Compound, Space group, Case, Functional, Result, measured
monoclinic Mg4Zn4TeSSe6, "Cm, monoclinic", -, DFT-PBEsol, a-axis lattice constant 27.01 Å; unit-cell edge length b 4.101 Å; lattice constant c 7.087 Å; crystallographic density D_x 4.212 g cm⁻³; mean distance to the closest neighbouring atom 2.469 Å; lattice angle β of the conventional cell 94.81 °, -
monoclinic Sc2In2P3F3, "C2, monoclinic", uniaxial strain ε = -1.5% along [010], DFT-HSE06, a-axis lattice constant 11.74 Å; unit-cell edge length b 5.831 Å; lattice constant c 6.937 Å; crystallographic density D_x 3.807 g cm⁻³; mean distance to the closest neighbouring atom 2.259 Å; smallest first-neighbour distance of phosphorus 2.438 Å, -
monoclinic ordered W0.25Mo0.75N, "C2/m, monoclinic", -, DFT-r2SCAN, a-axis lattice constant 12.41 Å; unit-cell edge length b 2.853 Å; lattice constant c 4.952 Å; crystallographic density D_x 10.89 g cm⁻³; mean distance to the closest neighbouring atom 2.160 Å; lattice angle β of the conventional cell 113.3 °, -
P2-NaCoO2, P63/mmc, -, DFT-HSE06, a-axis lattice constant 2.865 Å; lattice constant c 10.49 Å; crystallographic density D_x 5.071 g cm⁻³; mean distance to the closest neighbouring atom 2.026 Å; smallest first-neighbour distance of cobalt 1.925 Å; d_max from Co to its first coordination shell 1.925 Å, -
RhC6N6H3, P-31m, -1.2% biaxial strain in the (0001) plane, DFT-HSE06, a-axis lattice constant 6.633 Å; lattice constant c 5.741 Å; crystallographic density D_x 1.989 g cm⁻³; mean distance to the closest neighbouring atom 1.223 Å; smallest first-neighbour distance of carbon 1.149 Å; d_max from C to its first coordination shell 1.149 Å, "unstrained RhC6N6H3 (trigonal, P-31m): a = 6.56, c = 5.89 Å"
tetragonal mercury nickel silicide (Hg3Ni4Si), "P4/mmm, tetragonal", at 9 gigapascals, DFT-r2SCAN, a-axis lattice constant 2.839 Å; lattice constant c 13.37 Å; mean distance to the closest neighbouring atom 2.555 Å; average nearest-neighbor distance at the 12-coordinate Hg site 2.752 Å, -
C4H6I2N2Zn, Cmcm, at 0.5 GPa, r²SCAN+D3(BJ), a-axis lattice constant 8.464 Å; unit-cell edge length b 10.87 Å; lattice constant c 10.47 Å; crystallographic density D_x 2.766 g cm⁻³; mean distance to the closest neighbouring atom 1.358 Å; smallest first-neighbour distance of hydrogen 1.087 Å, "C4H6I2N2Zn (Cmcm): a = 8.705, b = 11.391, c = 10.512 Å (220 K, diffraction, on the paper's own axes)"
trigonal silver lithium iridium hydride (AgLi2IrH6), "P-3m1, trigonal", ε_biax = -1% in the (0001) plane, DFT-HSE06, a-axis lattice constant 4.734 Å; lattice constant c 5.444 Å; crystallographic density D_x 5.031 g cm⁻³; mean distance to the closest neighbouring atom 1.792 Å; smallest first-neighbour distance of lithium 2.011 Å; d_max from Li to its first coordination shell 2.011 Å, -
MnFe4, C2/m, +2.4% biaxial strain in the (001) plane, DFT-PBEsol, a-axis lattice constant 11.84 Å; unit-cell edge length b 4.056 Å; lattice constant c 2.380 Å; crystallographic density D_x 8.187 g cm⁻³; mean distance to the closest neighbouring atom 2.380 Å; smallest first-neighbour distance of iron 2.380 Å, -
rhombohedral intermetallic Rh2Pd3, "R-3m, rhombohedral", at 8 gigapascals, DFT-r2SCAN, a-axis lattice constant 2.710 Å; lattice constant c 33.03 Å; crystallographic density D_x 12.45 g cm⁻³; mean distance to the closest neighbouring atom 2.667 Å; smallest first-neighbour distance of rhodium 2.611 Å; d_max from Rh to its first coordination shell 2.710 Å, -
orthorhombic indium gallium aluminum phosphide (InGa4AlP6), "Pmm2, orthorhombic", uniaxial strain ε = +1% along [001], DFT-HSE06, a-axis lattice constant 3.895 Å; unit-cell edge length b 3.897 Å; lattice constant c 16.82 Å; crystallographic density D_x 3.946 g cm⁻³; mean distance to the closest neighbouring atom 2.387 Å; smallest first-neighbour distance of phosphorus 2.368 Å, -
tetragonal copper gallium bromide (CuGaBr4), "I-4, tetragonal", -, DFT-HSE06, a-axis lattice constant 6.131 Å; lattice constant c 10.55 Å; crystallographic density D_x 3.793 g cm⁻³; mean distance to the closest neighbouring atom 2.375 Å, -
triclinic C8H10N2O6, "P1, triclinic", -, HSE06+D3, a-axis lattice constant 4.847 Å; unit-cell edge length b 5.322 Å; lattice constant c 9.523 Å; crystallographic density D_x 1.610 g cm⁻³; mean distance to the closest neighbouring atom 1.100 Å; smallest first-neighbour distance of carbon 1.080 Å, "a = 4.918, b = 5.49, c = 9.532 Å (293 K, X-ray diffraction, on the paper's own axes)"
cubic BaSrCrSnO6, "F-43m, cubic", -, DFT-r2SCAN, a-axis lattice constant 7.983 Å; crystallographic density D_x 6.419 g cm⁻³; mean distance to the closest neighbouring atom 2.126 Å; smallest first-neighbour distance of tin 2.055 Å; d_max from Sn to its first coordination shell 2.055 Å, -
tetragonal intermetallic CoPt2Ni5, "I4/mmm, tetragonal", uniaxial strain ε = -0.75% along [001], DFT-PBEsol, a-axis lattice constant 3.706 Å; lattice constant c 13.61 Å; crystallographic density D_x 13.20 g cm⁻³; mean distance to the closest neighbouring atom 2.469 Å; smallest first-neighbour distance of platinum 2.599 Å; d_max from Pt to its first coordination shell 2.621 Å, -
monoclinic indium gallium aluminum antimonide (InGaAl3Sb5), "Cm, monoclinic", -, DFT-r2SCAN, a-axis lattice constant 22.94 Å; unit-cell edge length b 4.417 Å; lattice constant c 6.247 Å; crystallographic density D_x 4.768 g cm⁻³; mean distance to the closest neighbouring atom 2.683 Å; lattice angle β of the conventional cell 105.8 °, -
monoclinic zirconium titanium molybdenum nitride (Zr2TiMoN4), "P2/m, monoclinic", ε_biax = +1.5% in the (100) plane, DFT-r2SCAN, a-axis lattice constant 5.292 Å; unit-cell edge length b 3.208 Å; lattice constant c 5.589 Å; crystallographic density D_x 7.138 g cm⁻³; mean distance to the closest neighbouring atom 2.201 Å; smallest first-neighbour distance of titanium 2.167 Å, -
monoclinic hafnium titanium zirconium oxide (HfTiZr2O2), "Pm, monoclinic", "Pm site ordering, fraction of unlike pairs = 62%", DFT-r2SCAN, a-axis lattice constant 5.112 Å; unit-cell edge length b 3.186 Å; lattice constant c 5.504 Å; crystallographic density D_x 8.166 g cm⁻³; mean distance to the closest neighbouring atom 2.253 Å, -
tetragonal ruthenium dioxide, "P42/mnm, tetragonal", -, DFT-r2SCAN, a-axis lattice constant 4.483 Å; lattice constant c 3.112 Å; crystallographic density D_x 7.064 g cm⁻³; mean distance to the closest neighbouring atom 1.936 Å, "a = 4.51, c = 3.11 Å (tetragonal), density = 7.05 g/cm³"
rhombohedral Sc8Ge4P, "R-3m, rhombohedral", at 5 gigapascals, DFT-PBEsol, a-axis lattice constant 6.792 Å; lattice constant c 19.47 Å; crystallographic density D_x 4.362 g cm⁻³; mean distance to the closest neighbouring atom 2.576 Å; average nearest-neighbor distance at the 6-coordinate P site 2.467 Å, -
α-Bi2SeO5, "Aem2, orthorhombic", ε_biax = +1.5% in the (010) plane, r²SCAN+D3(BJ), a-axis lattice constant 11.53 Å; unit-cell edge length b 16.10 Å; lattice constant c 5.562 Å; crystallographic density D_x 7.423 g cm⁻³; mean distance to the closest neighbouring atom 1.928 Å; smallest first-neighbour distance of selenium 1.698 Å, "Bi2SeO5 (Aem2): a = 11.425, b = 16.244, c = 5.487 Å (293 K, diffraction, on the paper's own axes)"
trigonal TiMo3Se2Te6, "P3m1, trigonal", ε_biax = -1% in the (0001) plane, r²SCAN+rVV10, a-axis lattice constant 3.497 Å; lattice constant c 27.83 Å; crystallographic density D_x 7.096 g cm⁻³; mean distance to the closest neighbouring atom 2.664 Å; smallest first-neighbour distance of titanium 2.525 Å; d_max from Ti to its first coordination shell 2.778 Å, -
Ti4GaSn, P-6m2, +0.5% biaxial strain in the (0001) plane, DFT-r2SCAN, a-axis lattice constant 4.649 Å; lattice constant c 5.542 Å; crystallographic density D_x 6.082 g cm⁻³; mean distance to the closest neighbouring atom 2.699 Å; smallest first-neighbour distance of tin 2.684 Å; d_max from Sn to its first coordination shell 3.030 Å, -
monoclinic calcium selenite, "P21/c, monoclinic", ε_biax = -1.5% in the (010) plane, DFT-r2SCAN, a-axis lattice constant 6.305 Å; unit-cell edge length b 6.857 Å; lattice constant c 8.068 Å; crystallographic density D_x 3.990 g cm⁻³; mean distance to the closest neighbouring atom 1.841 Å; smallest first-neighbour distance of oxygen 1.697 Å, -